Within DFT-PBEsol, rhombohedral RuMo in R-3m is found to have an average volume per atom of 14.4 A^3/atom.
rhombohedral aluminum trifluoride (at 2.5 GPa) was studied in DFT (LDA), where its average volume per atom equals 9.6 A^3/atom. In the lab, AlF3 (R-3c) at ambient pressure shows a volume of 10.92 Å³/atom (diffraction).
Within r2SCAN+SOC, WC-type zirconium monotelluride (uniaxial strain ε = -1.2% along [0001]) is found to have an average volume per atom of 24.2 A^3/atom. Measurements on unstrained ZrTe (P-6m2) find a volume of 23.63 Å³/atom (diffraction).
trigonal HfNbCN in P3m1 was studied in DFT-r2SCAN, where its average volume per atom equals 11.5 A^3/atom.
Within SevenNet-l3i5 (machine-learned potential), trigonal NbAl in P-3m1 is found to have an average volume per atom of 17.5 A^3/atom.
Within PET-OMAD-S (machine-learned potential), zinc-blende InAs in F-43m is found to have an average volume per atom of 28.3 A^3/atom. As measured, it has a volume of 27.79 Å³/atom (diffraction).
Within PET-OMat-S (machine-learned potential), tetragonal Ti<sub>2</sub>Cd in I4/mmm is found to have an average volume per atom of 18.5 A^3/atom. When Ti2Cd (I4/mmm) is measured, the volume is 18.36 Å³/atom (diffraction).
Within EAM (force field), L11 PtCu in R-3m is found to have an average volume per atom of 12.8 A^3/atom.
Within PBE+D3(BJ), NaAg3Cl4 in Pm-3m is found to have an average volume per atom of 21.3 A^3/atom.
Within DFT-r2SCAN, hexagonal lithium metatantalate in P6<sub>3</sub>22 is found to have an average volume per atom of 9.8 A^3/atom. Measurements on LiTaO3 (R3c) find a volume of 10.57 Å³/atom (293 K, diffraction).
sinoite (disilicon dinitride oxide) (uniaxial strain ε = +2% along [010]) was studied in DFT-PBEsol, where its average volume per atom equals 12.2 A^3/atom. Measurements on unstrained Si2N2O (Cmc21) find a volume of 11.76 Å³/atom (diffraction).
PbFCl-type lanthanum sulfofluoride (+1.5% biaxial strain parallel to (001)) was studied in PET-MAD-S 1.6 (machine-learned potential), where its average volume per atom equals 19.4 A^3/atom. In experiments on unstrained LaSF (P4/nmm), the volume is 19.09 Å³/atom (diffraction).
cubic hafnium metal in Fm-3m was studied in DFT-PBE, where its average volume per atom equals 22.6 A^3/atom. When Hf (P63/mmc) is measured, the volume is 22.38 Å³/atom (diffraction).
Within DFT-PBEsol, trigonal AlBP<sub>2</sub> in P3m1 (uniaxial strain ε = -1.5% along [1-100]) is found to have an average volume per atom of 15.6 A^3/atom.
cubic ordered NaI<sub>0.75</sub>Cl<sub>0.25</sub> in Pm-3m was studied in DFT-PBEsol, where its average volume per atom equals 30.7 A^3/atom.
B2 NiGa was studied in DFT-PBEsol, where its average volume per atom equals 11.9 A^3/atom. As measured, it has a volume of 12.02 Å³/atom (diffraction).